DFT results

- Ga3In2ScN6 (P31m), constrained to the ScIn2Al3N6 lattice: LDA computed direct band gap 1.656 eV
- MgCd2Se3 (P3m1): r²SCAN0 computed direct band gap 3.014 eV
- SrCsF3 (R-3c): PBE computed direct band gap 6.346 eV
- InGaS2, sheet, on the lattice of InGaSe2: HSEsol computed direct band gap 2.203 eV
- NaZn2BO3F2 (C2), at 5 GPa: LAK computed direct band gap 4.612 eV
- HgZnSSe (Pmm2): r²SCAN computed direct band gap 0.510 eV
- Ge5Si (P3m1), ε_biax = +1% in the (0001) plane: HSE06 computed direct band gap 0.690 eV
- ordered In0.75Ga0.25P (R3m), [0001] axis strained uniaxially by +1%: PBE computed direct band gap 0.340 eV [measured: In0.75Ga0.25P (P63mc): band gap 1.6 eV (nanostructure, 10 K, photoluminescence assigned to band-to-band emission)]